Simulation summary

crystal	space group	system	lab value	theory	result
Mg2Pb	Fm-3m	-	Debye temperature = 275 K (from elastic constants, from measured elastic constants)	revTPSS	longitudinal wave velocity v_l 3.71 km s⁻¹; shear wave velocity 2.16 km s⁻¹; Debye temp. 238 K
CsGdHgSe3	Cmcm	-	a = 4.238, b = 15.73, c = 11.011 Å (153 K, diffraction, on the paper's own axes)	BEEF-vdW	a 4.388 Å; unit-cell parameter b 16.449 Å; c lattice constant 11.358 Å
melilite-type Sr2CdGe2OS6	-	-	a = 9.608 Å (tetragonal)	rev-vdW-DF2	a 9.643 Å; c lattice constant 6.206 Å
C15 NbCr2	Fd-3m, no. 227	-	volume = 14.13 Å³/atom (diffraction)	revTPSS	volume 13.6 Å^3/atom
Pb7O4(BO3)Br3	C2/c, no. 15	on the r2SCAN structure	-	HISS	computed smallest direct gap 3.23 eV
CeCu2Si2	I4/mmm	-	volume = 16.59 Å³/atom (198 K, diffraction)	B3LYP	volume 17.5 Å^3/atom
half-Heusler TiNiSb	-	-	volume = 16.92 Å³/atom (diffraction)	B3LYP	volume 18.2 Å^3/atom
MnGa4	Im-3m	-	a = 5.596 Å (cubic PtHg4 type, 300 K, powder X-ray diffraction)	revPBE+D3	a 5.526 Å
antifluorite Na2Te	-	-	volume = 32.60 Å³/atom (diffraction)	r2SCAN+rVV10	volume 31.6 Å^3/atom
Mg3Al2Si3O12	Ia-3d	on the r2SCAN structure	band gap = 8.7 eV (pyrope, 300 K, normal-incidence specular reflectance)	PBEsol-1/2	computed energy band gap 7.74 eV
Zr2InC MAX phase	P6_3/mmc, no. 194	-	a = 3.34, c = 14.91 Å (MAX phase)	SCAN	a 3.360 Å; c lattice constant 14.964 Å
V	Im-3m, no. 229	-	a = 3.02 Å (cubic)	r2SCAN+rVV10	a 2.975 Å
Ba2BiInS5	Cmc21	-	band gap = 1.55 eV	HSE	computed energy band gap 2.33 eV
SrGeO3	Pm-3m, no. 221	-	-	r2SCANh	elastic constant C33 346 GPa; elastic constant C44 169 GPa; elastic constant C66 169 GPa
Ga4SnSe7	Pc	-	band gap = 2.55 eV (monoclinic, single crystal)	HSEsol	computed smallest direct gap 2.68 eV
α-CaF2	-	-	C44 = 33.8 GPa (cubic, single crystal, 298 K), C66 = 33.8 GPa (fluorite, single crystal)	revPBE+D3	elastic constant C33 152 GPa; elastic constant C44 28.2 GPa; elastic constant C66 28.2 GPa